Computed values

* PbZrCaO5 (#2), -1.2% uniaxial strain along [100]: DD-RSH-CAM+SOC calculated minimum direct band gap 4.249 eV
* GaSc7N8 (#123): PBE0 calculated minimum direct band gap 1.706 eV
* chalcopyrite AlCuS2: HSE06 calculated minimum direct band gap 3.175 eV [experimental value: band gap = 3.49 eV (chalcopyrite, 300 K, direct, electroreflectance)]
* MgCd4Se5 (#119), on the lattice of Cd4MgS5: HSE06 calculated minimum direct band gap 2.193 eV
* ScRhZn4 (F-43m), +2.4% uniaxial strain along [001]: sX-LDA calculated minimum direct band gap 0.598 eV
* ZrSrP2O8 (#164): LDA calculated minimum direct band gap 3.825 eV
* W2Se3Te (P3m1): GW (G0W0@PBEsol) calculated minimum direct band gap 1.509 eV
* Na2Te (#129): mTASK calculated minimum direct band gap 4.859 eV
* HfSiO4 (#216): mBJ calculated minimum direct band gap 8.198 eV
* ZnMgO2 (#160), +2.4% biaxial strain in the (10-10) plane: r2SCAN0 calculated minimum direct band gap 4.273 eV [experimental value: ZnMgO2 (alloy, P63mc): band gap = 4.5 eV (film)]
* Ga2In3P3As2 (#44): HSE06 calculated minimum direct band gap 1.144 eV
* corundum-type In2S3, +1% biaxial strain in the (10-10) plane, other dimensions held: HSE06 calculated minimum direct band gap 1.496 eV, strain energy per atom 2.466 meV/atom, average in-plane stress (tensile positive) 1.747 GPa [experimental value: unstrained In2S3 (β, I41/amd): smallest direct gap = 2.0 eV (300 K, optical)]
* HgAg2Cl2Br2 (#5), +2.25% shear strain between [001] and [010]: evGW@r2SCAN calculated minimum direct band gap 3.587 eV
* MgCa2S3 (Immm): DD-RSH-CAM calculated minimum direct band gap 4.953 eV
* Ta2O5 (#65), at 3 GPa: HSE06 calculated minimum direct band gap 4.324 eV [experimental value: Ta2O5 (Amm2) at ambient pressure: band gap = 4.0 eV (powder, diffuse reflectance)]
* H3SBr (#160), +1.5% uniaxial strain along [1-100]: HSE06+D3 calculated minimum direct band gap 5.705 eV, strain energy per atom 0.207 meV/atom, stress along the uniaxial loading direction (positive for tension) 0.283 GPa
* BiIn2Pt4Ti4Sb (#82), +1.5% uniaxial strain along [110]: r2SCAN+D3(BJ)-ATM calculated minimum direct band gap 0.863 eV
* Al6P5As (#25), on the lattice of Ga6P5As: DD-RSH-CAM calculated minimum direct band gap 2.237 eV
* RhAuF4 (#65), on the lattice of AgRhF4: HSE06+D3(BJ) calculated minimum direct band gap 1.745 eV
* RbNaTeBr4Cl2 (C2): LDA calculated minimum direct band gap 2.484 eV
* YCaNaF6 (#143): HSE06 calculated minimum direct band gap 9.828 eV, polycrystalline shear modulus in the Voigt-Reuss-Hill approximation 45.30 GPa, aggregate Young's modulus Y (VRH) 115.0 GPa, single-crystal elastic constant C11 138.3 GPa, single-crystal elastic constant C12 51.24 GPa, single-crystal elastic constant C13 55.10 GPa
* Mg2SeTe (R-3m), at 4 GPa: B3PW91 calculated minimum direct band gap 2.662 eV
* AlB2N3 (Cm), at 4 GPa: rev-vdW-DF2 calculated minimum direct band gap 3.273 eV
* Rb2PdCl4 (P4/mmm): optB88-vdW calculated minimum direct band gap 1.605 eV
* Ge2AlTaO6 (Pmm2): TASK calculated minimum direct band gap 3.344 eV
* Ga3BP4 (P-4m2), +2.25% biaxial strain in the (001) plane, other dimensions held: HSE06 calculated minimum direct band gap 1.443 eV, strain energy per atom 12.55 meV/atom, average in-plane stress (tensile positive) 4.743 GPa
* alpha-As2Te3 (#12), +1% biaxial strain in the (001) plane: DD-r2SCANH calculated minimum direct band gap 0.673 eV [experimental value: unstrained As2Te3 (monoclinic, C2/m): band gap = 1.0 eV (0 K)]
* In2PbBr6 (R3): DD-r2SCANH+SOC calculated minimum direct band gap 3.757 eV
* chalcopyrite ZnSiN2: SCAN calculated minimum direct band gap 3.903 eV
* InGa3Al2P6 (Pmm2): DD-r2SCANH calculated minimum direct band gap 2.261 eV
* Tl2HSBr (#11), +1% uniaxial strain along [100]: LDA calculated minimum direct band gap 1.666 eV
* K2RbBr3 (#164): mBEEF calculated minimum direct band gap 5.342 eV